With r2SCAN+rVV10 shifted to the HSE06 gap, we obtain for Cs2BaIn2Br6 (C2/m, no. 12) a long-wavelength index of refraction of 1.88, an ion-clamped dielectric constant of 3.53, a real part of the complex refractive index at 589 nm of 1.98, a long-wavelength birefringence of 0.177, a Δn(589 nm) of 0.281 and an Abbe coefficient of 10.
Calculations on Nd2NCl2F (Ibam, no. 72) with r2SCAN shifted to the HSE06 gap yield a long-wavelength index of refraction of 2.08, an ion-clamped dielectric constant of 4.32, a real part of the complex refractive index at 589 nm of 2.13, a long-wavelength birefringence of 0.081, a Δn(589 nm) of 0.095 and an Abbe coefficient of 27.
Calculations on MgFeF5 (P21/c) with r2SCAN+U shifted to the HSE06 gap yield a long-wavelength index of refraction of 1.48, an ion-clamped dielectric constant of 2.20, a real part of the complex refractive index at 589 nm of 1.50, a long-wavelength birefringence of 0.034, a Δn(589 nm) of 0.037 and an Abbe coefficient of 45.
Calculations on BaAg2SiSe3S (Cm, no. 8) with r2SCAN+rVV10 shifted to the HSE06 gap yield a long-wavelength index of refraction of 2.51, an ion-clamped dielectric constant of 6.29, a real part of the complex refractive index at 589 nm of 2.69, a long-wavelength birefringence of 0.195, a Δn(589 nm) of 0.240 and a direct absorption onset at α = 1 μm⁻¹ of 2.67 eV.
Experiment gives SnTe (Fm-3m) an electronic permittivity of 45. Experiment gives SnTe (rock salt, Fm-3m) a refractive index of 6.5 (300 K). With r2SCAN+rVV10 shifted to the HSE06 gap, we obtain for tin telluride (Pnma, no. 62) a long-wavelength index of refraction of 4.42, an ion-clamped dielectric constant of 19.6, a real part of the complex refractive index at 589 nm of 5.71, a long-wavelength birefringence of 0.561, a Δn(589 nm) of 0.717 and a direct absorption onset at α = 1 μm⁻¹ of 1.15 eV.
Calculations on AgSbOSe (P4/nmm) with r2SCAN shifted to the HSE06 gap yield a long-wavelength index of refraction of 3.52, an ion-clamped dielectric constant of 12.4, a real part of the complex refractive index at 589 nm of 4.19, a long-wavelength birefringence of 0.208, a Δn(589 nm) of 0.354 and a direct absorption onset at α = 1 μm⁻¹ of 1.37 eV.
When InSe (layered, R3m) is measured, the electronic permittivity is 7.34 (in the basal plane, reflectivity). Calculations on indium monoselenide (Pnnm, no. 58) with r2SCAN+rVV10 shifted to the HSE06 gap yield a long-wavelength index of refraction of 3.21, an ion-clamped dielectric constant of 10.3, a real part of the complex refractive index at 589 nm of 4.00, a long-wavelength birefringence of 0.499, a Δn(589 nm) of 1.077 and a direct absorption onset at α = 1 μm⁻¹ of 1.86 eV.
Calculations on Ca3BiAs (Pmmn, no. 59) with r2SCAN+rVV10 shifted to the HSE06 gap yield a long-wavelength index of refraction of 3.04, an ion-clamped dielectric constant of 9.26, a real part of the complex refractive index at 589 nm of 4.06, a long-wavelength birefringence of 0.138, a Δn(589 nm) of 0.640 and a direct absorption onset at α = 1 μm⁻¹ of 1.59 eV.